crystal  symmetry  case  theory  remark  computed electronic band gap [eV]  experiment
HfTi2Zn2Al2  Cm  Cm order with 70% unlike pairs  r2SCAN meta-GGA  -  0.00  -
MnGeO2  Cmc21  -1% biaxial strain in the (010) plane  PBEsol+DMFT  -  2.26  -
SiO2  P212121  -1% biaxial strain in the (010) plane  GGA-PBEsol  -  5.57  unstrained SiO2 (phase not stated): band gap 9.0 eV (300 K)
ZrSn2Ge3Se12  P1  -  GGA-PBEsol  -  1.00  -
Ag3Cd  Pm-3m  -  SOGGA  -  0.00  -
simple cubic BiBaO3  -  at 4.5 GPa  HSE06 hybrid DFT  -  0.00  -
Tl2S  P-3m1  -  MS2  doubtful: it relaxed to a cell whose proportions differ from the given one's by over 8%  0.00  Tl2S (R-3): band gap 1.2 eV
B5N3As2  Cm  -  r2SCAN meta-GGA  -  0.22  -
CaTe  Pm-3m  at 1.5 GPa  MS-B86bl  doubtful: the gap is so narrow that the bands may be crossed or inverted  0.12  CaTe (Fm-3m) at ambient pressure: optical gap 4.1 eV
Fe3SrBa2O9  P-3m1  +0.75% shear strain between [11-20] and [1-100]  r2SCAN+rVV10  -  0.00  -
Fe2Mn2Sc4Si3Ge  Pm  +3% biaxial strain in the (010) plane, other dimensions held  HSE06 hybrid DFT  -  0.00  -
Bi3Mg4Rb  P4/mmm  -  DD-RSH-CAM  -  1.02  -